Simulation summary

compound, space group, system, lab value, method, remark, result
trigonal BaO8P2Zr, "P-3m1, #164", -, -, HSE06, -, computed direct band gap 5.851 eV
trigonal GaGeSbSe, "P3m1, #156", -, -, LDA, doubtful: it relaxed to a cell whose proportions differ from the given one's by over 8%, computed band gap 0.10 eV
tetragonal AgAlCu2, "I-4m2, #119", -, -, PET-OMat-S (machine-learned potential), without LO-TO splitting, maximum zone-center phonon frequency (no LO-TO splitting) 250 cm⁻¹
trigonal Hg4Se5TeZn2, "P3m1, #156", -, -, PBEsol, -, average volume per atom 27.5 A^3/atom
rhombohedral CdMg3Se3Te, "R3m, #160", -, -, PBEsol, -, computed band gap 1.59 eV
Mg2BeHgZn2Te4S2, P1, -, -, r²SCAN, -, E_form -0.77 eV/atom
Li2AcBSeS3, Cm, -, -, PBEsol, -, directional harmonic mean hole mass ⟨1/mh*⟩⁻¹ 0.687 m₀; shear modulus (VRH average) 32.76 GPa; aggregate Young's modulus Y (VRH) 83.87 GPa; ω_max(Γ) of the simulation cell 635.6 cm⁻¹; enthalpy of mixing ΔH_mix from the I-42m end members Li2AcBS4 and Li2AcBSe4 2.858 meV atom⁻¹; ν_VRH 0.280
tetragonal osmium disilicide, "P4/mmm, #123", -, -, HSE06, without LO-TO splitting, maximum zone-center phonon frequency (no LO-TO splitting) 595 cm⁻¹
monoclinic F5K2LiRb2, "C2/m, #12", -, -, r²SCAN+SOC, -, computed direct band gap 6.473 eV
tetragonal PbSi5Sn2, "P-42m, #111", uniaxial strain ∥ [001]: -0.75%, -, r²SCAN+SOC, -, strain energy per atom 0.373 meV atom⁻¹; applied uniaxial stress (σ > 0 for tension) -0.603 GPa
In2Ga3P3Sb2, R3m, -, -, HSE06, -, E_form -0.25 eV/atom
Sc2ZrTiAu8, I4/mmm, -, -, PBEsol, -, lowest optical phonon frequency at Γ (imaginary shown as negative) 45.04 cm⁻¹
orthorhombic RuV5, "Cmmm, #65", -, -, optPBE-vdW, -, average volume per atom 13.4 A^3/atom
chalcopyrite magnesium silicon phosphide, -, external pressure of 1 GPa, MgSiP2 (I-42d) at ambient pressure: volume 20.65 Å³/atom (diffraction), BEEF-vdW, -, average volume per atom 20.8 A^3/atom
α-ThSi2-type lanthanum digermanide, -, uniaxial strain ∥ [001]: +1.5%, -, r²SCAN, doubtful, density of states within about 0.2 eV of the Fermi energy 0.359 states/eV per atom
tetragonal Au5Cu, "P4/mmm, #123", -, -, r²SCAN, without LO-TO splitting, maximum zone-center phonon frequency (no LO-TO splitting) 190 cm⁻¹
Pb2Sn2SeTe3, R3m, +1% biaxial strain in the (0001) plane, -, r²SCAN+SOC, -, strain energy per atom 1.270 meV atom⁻¹; mean biaxial stress (tension positive) 0.623 GPa
CsRbK2I4, P2/m, at 4 GPa, -, r²SCAN, -, "relative permittivity εr (electronic contribution, averaged over directions) 3.048; long-wavelength index of refraction (isotropic average) 1.746"
triclinic Br4Cl2Li2Re, "P-1, #2", -, -, optB86b-vdW, not the ground state; doubtful: it includes the strain energy of another functional's geometry, enthalpy of mixing ΔH_mix from the R-3 end members Li2ReCl6 and Li2ReBr6 3.635 meV atom⁻¹
trigonal C4NbSiV2, "P3m1, #156", -, -, HSE06, -, average volume per atom 11.6 A^3/atom
trigonal CaH2S2, "P-3m1, #164", -, -, r²SCAN+D3(BJ), -, E_form -1.10 eV/atom
Ba5SrB2P2O6, P-6m2, -, -, r²SCAN+D3(BJ), -, E_form -2.54 eV/atom
orthorhombic silicon disulfide, "C2221, #20", -, "SiS2 (bulk chain structure of edge-sharing tetrahedra, Ibam): highest zone-centre phonon 630 cm⁻¹ (Raman)", r²SCAN+D4, without LO-TO splitting, maximum zone-center phonon frequency (no LO-TO splitting) 569 cm⁻¹
tetragonal HfRh3Ti2, "P4/mmm, #123", -, -, PBEsol, -, lowest optical phonon frequency at Γ (imaginary shown as negative) 72.01 cm⁻¹; phonon-limited in-plane resistivity ρab at 300 K 39.41 μΩ·cm; phonon-limited electrical resistivity ρc at 300 K 82.43 μΩ·cm; e-ph coupling constant 0.622; 300 K electron mean free path 3.172 nm
orthorhombic Ge3Nb4SiTa4, "Amm2, #38", -, -, MACE-MPA-0 (machine-learned potential), -, lowest optical phonon frequency at Γ (imaginary shown as negative) -43.16 cm⁻¹
rhombohedral AlIn4N5, "R3m, #160", -, -, PBEsol, without LO-TO splitting, maximum zone-center phonon frequency (no LO-TO splitting) 736 cm⁻¹
rhombohedral GeMg4Sn, "R-3m, #166", -, -, HSE06, -, computed direct band gap 0.785 eV
trigonal PtS3SeTi, "P3m1, #156", -, -, optB88-vdW, -, computed band gap 0.00 eV
triclinic GePt10Si, "P-1, #2", -, -, HSE06, -, computed band gap 0.00 eV
trigonal MoSe3TeZr, "P3m1, #156", -, -, rVV10, -, lowest optical phonon frequency at Γ (imaginary shown as negative) 28.35 cm⁻¹
BaSrBi2S5, Cm, -, -, r²SCAN, -, shortest Sr–neighbor distance in the first coordination shell 2.989 Å; longest Sr–X distance (X = first-shell neighbor) 3.274 Å
hexagonal Cu2Hf, "P6/mmm, #191", +2.25% isotropic strain within the (0001) plane, -, PBEsol, -, lowest optical phonon frequency at Γ (imaginary shown as negative) 114.3 cm⁻¹